[r2SCAN] GeSi5 (No. 156), pressure: 1.5 GPa (remark: without LO-TO splitting): top zone-centre optical mode = 516 cm⁻¹
[LDA] AlTa8 (No. 139), (001) in-plane biaxial strain of +0.5%: electronic DOS in a window of about ±0.2 eV centered on the Fermi energy = 1.079 states/eV per atom
[LDA] ordered GaP0.4As0.6 (No. 119): V/N = 21.2 A^3/atom
[r2SCAN] AgPS (Pnma), -1.2% biaxial strain in the (001) plane: V/N = 20.6 A^3/atom
[HSEsol] Cr2MnTe4 (No. 2): largest atomic spin magnetic moment = 4.517 μB
[WC] SrIrGe2 (R-3m): electronic DOS in a window of about ±0.2 eV centered on the Fermi energy = 0.590 states/eV per atom, average Fermi velocity = 4.146 10⁵ m/s
[optPBE-vdW] Cu2MgSr (No. 160): V/N = 23.9 A^3/atom
[rVV10] Ag8TiZrSc2 (No. 139): magnetic moment = 0.08 μ_B/atom
[PET-OMat-S (machine-learned potential)] Al2O3 (No. 194), pressure: 4 GPa: average lattice thermal conductivity at 300 K = 15.76 W/mK, phonon thermal conductivity perpendicular to the c-axis at 300 K = 15.70 W/mK, c-axis lattice thermal conductivity at 300 K = 15.88 W/mK, isotropic average of the lattice thermal conductivity tensor at 300 K in the absence of isotopic disorder = 15.77 W/mK [experimental value: Al2O3 (alumina) at ambient pressure: thermal conductivity = 30 W/(m K) (ceramic, 298 K); Al2O3 (corundum, R-3c) at ambient pressure: thermal conductivity = 0.3 W/(cm K) (in the basal plane, 298 K); Al2O3 (sapphire, R-3c) at ambient pressure: thermal conductivity = 35 W/(m K) (single crystal, along c, 311 K, high vacuum apparatus)]
[PET-OMat-S (machine-learned potential)] RuGe2 (Pnnm), on the lattice of PtGe2: minimum optical phonon frequency ω_min at the Γ point (imaginary modes negative) = 25.53 cm⁻¹
[r2SCAN] Zn3MnTe4 (No. 111), (110) in-plane biaxial strain of +0.8%: magnetic moment = 0.00 μ_B/atom
[HSE12s] MoSn2S3Te3 (No. 156): calculated E_g = 0.00 eV
[MACE-MPA-0 (machine-learned potential)] ordered Cs0.2K0.8H (No. 12), (001) plane strained biaxially by -1.5%, remaining dimensions unchanged: elastic strain energy = 1.661 meV atom⁻¹, average in-plane stress (tensile positive) = -0.747 GPa
[WC] CdMgK2Sb2 (No. 115) (remark: doubtful): harmonic mean of the directional hole effective masses = 0.215 m0
[PBEsol] PbPtAl2Sr (No. 107): formation enthalpy = -0.64 eV atom⁻¹
[r2SCAN] ordered GaP0.5Sb0.5 (No. 160), (0001) in-plane biaxial strain of -1.2%: perpendicular strain ε_⊥ along the (0001) normal = 0.538 %
[r2SCAN] AgNa2Br3 (No. 71), constrained to the Na2AgCl3 lattice (remark: without LO-TO splitting): top zone-centre optical mode = 228 cm⁻¹
[r2SCAN+D3(BJ)] Zn2NaCsP2 (No. 99): V/N = 23.6 A^3/atom
[PET-OMAD-S (machine-learned potential)] Sr2MgCrO6 (I4/m) (remark: without LO-TO splitting): top zone-centre optical mode = 783 cm⁻¹
[HSE06] Ga8As7N (P3m1) (remark: doubtful: it includes the strain energy of another functional's geometry): E_mix (ref. GaN and GaAs, both P63mc) = 103.5 meV atom⁻¹
[LDA] Y2MnFe3Al4C2 (Fmmm): electronic DOS in a window of about ±0.4 eV centered on the Fermi energy = 0.642 states/eV per atom
[PBEsol] ZnCuAgGeTe4 (No. 82), (001) in-plane biaxial strain of -1.5%: minimum optical phonon frequency ω_min at the Γ point (imaginary modes negative) = 39.41 cm⁻¹
[PET-OMat-S (machine-learned potential)] Sn2V6O (No. 225) (remark: without LO-TO splitting): top zone-centre optical mode = 424 cm⁻¹
[mBEEF] Ta2C (No. 166): V/N = 13.6 A^3/atom [experimental value: Ta2C (P-3m1): volume = 13.77 Å³/atom (293 K, diffraction)]